formula  symmetry  theory  remark  V/N [Å³/atom]  observed
BaCa2ScTi2O9  P-3m1  DFT-r2SCAN  -  12.5  -
HgBa2AsSb  P21/m, #11  DFT-PBEsol  -  35.3  -
Te  Pm-3m, #221  DFT (LDA)  -  30.7  Te (P3121): volume = 33.99 Å³/atom (diffraction)
AlW6Nb  C2/m, #12  HISS  -  15.8  -
PbZn3Se4  Pm-3m, #221  DFT-PBEsol  -  20.9  -
Ba2CN2Br2  C2/m  vdW-DF3-opt2  -  26.3  -
VHf3N4  Pm-3m, #221  SevenNet-l3i5 (machine-learned potential)  not the ground state  11.3  -
Pb2Ru  P4/mmm, #123  r2SCAN+SOC  -  24.1  -